Simulation summary

formula; symmetry; system; functional; remark; result; observed
orthorhombic NiGe; Pnma; (001) surface, 8.8 Å film; PBE; -; "mean distance to the nearest neighbour 2.365 Å; distance between the film's outermost nuclei 7.667 Å; shortest distance between two atoms 2.353 Å"; -
LaBi2O4Cl; P4/mmm, no. 123; neutral Cl self-interstitial (Cl_{i}), periodic cell with 32 atoms; r2SCAN; -; "calculated widest gap near the Fermi level 1.368 eV; calculated gap between filled and empty levels 0.000 eV"; undoped LaBi2O4Cl (P21/c): band gap 2.79 eV (powder, optical absorption edge)
HfTiB4; P6/mmm; V substituting for Ti, 1 in 4; PBEsol; -; density of states within about 0.4 eV of the Fermi level 0.176 states/eV per atom; -
PdNiGe; P4/nmm; (100) surface, 9.1 Å film; RPBE; -; work function 4.29 eV; -
CoNiGe2(010) surface; Pmc21, no. 26; 17.6 Å thick; LDA; -; work function 4.49 eV; -
PbSnSe2(11-20) surface; R-3m, no. 166; 6.5 Å thick; PBE; -; surface energy 0.46 J/m2; -
Na4SnS4(001) surface; P-421c, no. 114; 3.5 Å thick; HSE06@PBE; -; calculated band gap 3.12 eV; bulk Na4SnS4 (tetragonal, second modification): band gap 3.25 eV
HfSeTe; -; sheet; PBEsol; -; "lattice constant a 3.791 Å; height between the outermost atoms 3.342 Å"; -
MgAg2; Cmcm, no. 63; -; PBEsol; -; density of states within about 0.4 eV of the Fermi level 0.324 states/eV per atom; -
Mg5ZnS6; C2/m, no. 12; -; LDA; -; "calculated widest gap near the Fermi level 1.696 eV; calculated gap between filled and empty levels 1.696 eV"; -
CdHgS2; P3m1, no. 156; -; PW91; doubtful: it includes the strain energy of another functional's geometry; formation energy -0.37 eV/atom; -
PbZnO2; P4mm, no. 99; free-standing 2D crystal, 2-layer stack; LDA; -; cleavage energy 0.58 J/m2; -
Pb2Sn4Se3Te3; P2/m, no. 10; -; revPBE; -; calculated gap between filled and empty levels 0.059 eV; -
TiNbRu2(110) surface; P4/mmm, no. 123; 6.5 Å thick; PBEsol; -; work function 4.61 eV; -
HfZr4N5; R-3m, no. 166; B on the N site (BN) (site 3 of 3), B doping level: 20%; PBE; -; density of states within about 0.4 eV of the Fermi level 0.342 states/eV per atom; -
B1 LiCl(110) surface; -; 16.1 Å thick; PBE+D3; doubtful: it includes the strain energy of another functional's geometry; surface energy 0.61 J/m2; -
GaAlNAs; R3m; (11-20) surface, 7.0 Å film; PET-OMAD-S (machine-learned potential); -; surface energy 0.24 J/m2; -
GeSi3C4; P3m1, no. 156; As on the C site (AsC) (site 4 of 4), 1 in every 16 substituted; PBE; -; substitution energy 3.65 eV; -
BiSb3Se2TeS3; Cm, no. 8; -; PBE+D3(BJ); -; energy of mixing from BiSb3Se2Te4 and BiSb3Se2S4 in the Cm structure 37.48 meV/atom; -
GaAlN2(110) surface; P4/mmm, no. 123; 18.6 Å thick; BLYP; -; ionization potential 4.22 eV; -
Ge2Si; I4/mmm; sheet, 4 layers; LDA (VWN); doubtful: the k-mesh, or the interpolation on it, may be too coarse; density of states within about 0.2 eV of the Fermi level 0.420 states/eV per atom; -
GeSi5; P3m1; neutral Si vacancy (site 7 of 10), 36-atom cell, Ge-rich; PBEsol; doubtful: it includes the strain energy of another functional's geometry; formation energy 3.51 eV; -
MgAl2H8; P-3m1; sheet, 1 layer; PBE+D3(BJ); -; ionization potential 7.83 eV; -
SnPtS2Se2; C2/m, no. 12; free-standing 2D crystal, 2-layer stack; PBE+D3(BJ); -; calculated smallest direct gap 0.973 eV; -
Hf2TiN3; Immm; -; PET-MAD-S 1.6 (machine-learned potential); -; volume 11.0 Å³/atom; -
BP; P63/mmc; sheet, 3 layers; LDA; -; ionization potential 5.56 eV; -
TaNbWP3; P3m1; V substituting for Ta, 1 in 4; optB86b-vdW; -; density of states within about 0.4 eV of the Fermi level 0.364 states/eV per atom; -
Mg3ZnCd2O6; Pm, no. 6; -; r2SCAN; -; "density 4.799 g/cm³; mean distance to the nearest neighbour 2.003 Å; lattice constant a 5.805 Å; lattice constant b 3.324 Å; lattice constant c 8.233 Å; β of the conventional cell 90.31 °"; -
Sc3PO7; R3m; -; r²SCANh; -; "calculated widest gap near the Fermi level 6.349 eV; calculated gap between filled and empty levels 6.349 eV"; -
Fe2CoNi(110) surface; P4/mmm, no. 123; 6.0 Å thick; BLYP; -; work function 4.36 eV; -
zinc-blende MgSe(110) surface; F-43m, no. 216; 4.2 Å thick; HSE06@PBE; -; calculated band gap 4.05 eV; bulk MgSe (zinc blende, F-43m): band gap 4.05 eV (300 K)
wurtzite InN(10-10) surface; -; 9.2 Å thick; r2SCAN; -; surface energy 1.42 J/m2; -